DFT results

r2SCAN meta-GGA run on GeSi₃O₈ (space group No. 71), substitutional Fe impurity at the Si site (Fe_Si) (site 1 of 2), 1 in 9 (remark: doubtful) finished: total magnetic moment per cell = 2 μB, maximum atom-resolved spin moment = 1.703 μB
r2SCAN meta-GGA run on alpha-Zr (space group P63/mmc) finished: volume = 23.5 Å^3/atom; vs experiment: volume 23.28 Å³/atom (diffraction)
DFT (PBE) run on (101̄1)-oriented trigonal tellurium surface (space group No. 152), 14.8 Å film finished: mean nearest-neighbour distance = 2.804 Å, slab thickness between the outermost nuclei = 15.94 Å, minimum nearest-neighbour distance = 2.654 Å
DFT (PBEsol) run on Ti₂ZrCN₂ (space group No. 107), substitutional P impurity at the N site (P_N) (next to 2 Ti and 4 Zr), 1 in 10 finished: electronic DOS in a window of about ±0.4 eV centered on the Fermi energy = 0.337 states/eV per atom
MACE-MPA-0 (machine-learned potential) run on Sr₄Sb₄BiP₃ (space group No. 107) (remark: doubtful: the cell and its end members may not have kept one structure) finished: SrSbP–SrSbBi mixing energy (P4/nmm endmembers as reference) = 32.76 meV per atom
DFT (PBEsol) run on (100)-oriented D022 NbPd₃ surface (space group No. 139), 5.8 Å film finished: electronic DOS in a window of about ±0.2 eV centered on the Fermi energy = 0.983 states/eV per atom
MACE-MPA-0+D3(BJ) (machine-learned potential) run on hexagonal Li3Sb (space group P63/mmc) finished: formation energy from the elements = -0.66 eV per atom
r2SCAN meta-GGA run on InAl₂GaO₆ (space group No. 146) finished: average electron effective mass = 0.32 m₀
DFT (PBE) run on (110)-oriented half-Heusler LuAuSn surface, 4.6 Å film finished: computed band gap = 0.38 eV
DFT (PBEsol) run on TiWBSe (space group No. 187) finished: lattice parameter along the a axis = 3.291 Å, lattice parameter c = 11.66 Å
DFT (PBEsol) run on Pb₂SSe (space group No. 166), substitutional P impurity at the S site (P_S), 25% P finished: lattice parameter along the a axis = 4.214 Å, lattice parameter c = 20.73 Å, average bond length at the dopant site (6 nearest neighbors) = 2.907 Å, relative variation of the volume per atom = -1.462 %
DFT (PBEsol) run on Zr₂CSn MAX phase, neutral vacancy on the C sublattice (V_C), 32-atom cell finished: electronic DOS in a window of about ±0.4 eV centered on the Fermi energy = 0.449 states/eV per atom
DFT (PBEsol) run on (001)-oriented NiAu surface (space group No. 12), 17.1 Å film finished: computed band gap = 0.00 eV
rSCAN run on Li₂BaTa₂O₇ (space group No. 139), neutral vacancy on the Ta sublattice (V_Ta), 24-atom cell finished: total magnetic moment per cell = 5 μB, maximum atom-resolved spin moment = 0.946 μB
DFT (PBE) run on Sc₂InGaN₄ (space group No. 65), neutral vacancy on the N sublattice (V_N) (next to 1 Ga, 1 In and 4 Sc), 32-atom cell finished: average outward movement of the atoms coordinating the defect site = 0.058 Å, maximum host-atom displacement = 0.251 Å
HSE06@PBE run on (001)-oriented Ge₂Si surface (space group No. 63), 16.4 Å film, hydrogen-capped finished: electron affinity χ = 3.73 eV
DFT (PBEsol) run on Sc₂O₃ (scandium sesquioxide) (space group No. 160), (112̄0) slab, 5.1 Å film finished: mean nearest-neighbour distance = 1.969 Å, slab thickness between the outermost nuclei = 4.242 Å, minimum nearest-neighbour distance = 1.924 Å
DFT (PBE) run on B₈N₇P (space group No. 6), substitutional Si impurity at the B site (Si_B) (site 6 of 8), 6.25% Si finished: electronic DOS in a window of about ±0.4 eV centered on the Fermi energy = 0.055 states/eV per atom
DFT (PBE) run on Hf₄Co₇Ge₆ (space group No. 229), neutral Hf on the Co site (Hf_Co) (6-fold site), 34-atom cell, from the pure elements (remark: doubtful: it includes the strain energy of another functional's geometry) finished: energy of formation = 1.83 eV
DFT (PBEsol) run on Se (elemental selenium) (space group No. 152), substitutional S atom (S_Se), 1 in 27 finished: lattice parameter along the a axis = 4.029 Å, lattice parameter c = 5.106 Å, average bond length at the dopant site (2 nearest neighbors) = 2.281 Å, relative variation of the volume per atom = -0.155 %
r2SCAN meta-GGA run on half-Heusler DyNiSb finished: volume = 21.1 Å^3/atom; vs experiment: volume 20.92 Å³/atom (diffraction)
SevenNet-0 (machine-learned potential) run on Pd₄SeS₇ (space group No. 146) finished: volume = 17.6 Å^3/atom
DFT (PBE) run on Cd4Se3S (space group P-43m), neutral S vacancy, 32-atom cell, from the pure elements finished: energy of formation = 2.64 eV
mBJ run on Ge₂Si₃ (space group No. 12), substitutional P impurity at the Si site (P_Si) (site 2 of 3), 1 in 18 finished: computed largest energy gap near the Fermi level = 1.101 eV, computed energy gap between occupied and unoccupied states = 0.000 eV